DFT results

r2SCAN+rVV10 gives Co2ZrSe3 in P21/m a volume per atom of 21 A^3/atom.
r²SCAN gives monoclinic Co₃Se₄ in C2/c a volume per atom of 17 A^3/atom. In the lab, Co3Se4 (C2/m) shows a volume of 16.40 Å³/atom (diffraction).
r²SCAN predicts that Y2Sc3Ni3 in P-3m1 has a volume per atom of 20 A^3/atom.
r²SCAN gives a (301)-oriented orthorhombic MnRhB surface in Pnma a WF of 4.2 eV.
r²SCAN gives monoclinic TiO₂ in C2 a total magnetic moment per atom of 0.0 μB/atom.
r²SCAN gives a (103)-oriented tetragonal Th₂Se₃ surface in P4̄m2 a γ_surf of 0.8 J/m2.
r²SCAN predicts that monoclinic Ba₂La₂NiAs₄ in P2₁/m has a calculated density of 5.59 g/cm3, a decomposition energy (negative if stable) of 76 meV/atom, a cohesive energy E_c of 4.45 eV/atom and a density of states at the Fermi level of 0.43 per eV per atom.
r²SCAN predicts that monoclinic U₃Si in C2/m has a bulk modulus of 127 GPa. Experiment gives U3Si (I4/mcm) a bulk modulus of 101.8 GPa.